Simulation summary

r2SCAN predicts that MgTi$_4$O$_8$ (#166) (-0.8% (0001) biaxial strain) has a density of states within about 0.4 eV of the Fermi level of 0.333 states/eV per atom, an energy relative to the unstrained cell of 1.779 meV/atom and a mean in-plane stress, positive in tension of -2.847 GPa.
r2SCAN gives Y$_3$Sc$_2$InN$_6$ (#8) a formation energy of -1.70 eV per atom.
PBE gives Sc$_5$Al$_2$N$_7$ (#166) (+4.5% [11$\bar{2}$0] uniaxial strain) a volume of 10.9 Å³ per atom.
EAM (force field) gives AlW6 (Fmmm) (remark: without LO-TO splitting) a highest zone-center phonon of 270 cm⁻¹.
LDA gives Zr3TiN2 (Pm) a density of states within about 0.4 eV of the Fermi level of 0.531 states/eV per atom and an energy relative to the Amm2 order of 0.000 meV/atom.
PET-MAD-S 1.6 (machine-learned potential) gives cubic CsO$_4$Cl (+0.8% (001) biaxial strain) a lowest optical phonon at the zone centre (negative if imaginary) of 56.68 cm⁻¹.
PBE predicts that Ru$_{11}$Rh (#25) has a density of 12.21 g/cm³, a mean distance to the nearest neighbour of 2.649 Å, a lattice constant a of 2.719 Å, a lattice constant b of 12.89 Å, a lattice constant c of 4.716 Å and a mean distance from the Rh site to its 12 nearest neighbours of 2.699 Å.
PBEsol gives Sc3InN4 (R-3m) (+1.2% uniaxial strain along [1-100]) (remark: doubtful) an electron effective mass of 0.42 electron masses.
vdW-DF-cx gives B20 manganese monosilicide (#198) (under biaxial strain of -1.5% in the (001) plane, other dimensions fixed) a magnetic moment of 0.45 μB per atom. In experiments on unstrained MnSi (cubic B20, P213), the saturation moment per atom is 0.2 μB (single crystal, SQUID magnetometry).
PET-OMAD-S (machine-learned potential) gives zirconium dioxide (#60) (remark: doubtful: it relaxed to a cell whose proportions differ from the given one's by over 8%) a volume of 11.1 Å³ per atom. Experimentally, ZrO2 (P21/c) has a volume of 11.73 Å³/atom (298 K, diffraction).
PBE predicts that TaReS2Te2 (Imm2) has a density of states within about 0.4 eV of the Fermi level of 0.488 states/eV per atom.
PBE gives B$_2$NAs (#8) a mean distance from the As site to its 4 nearest neighbours of 2.049 Å.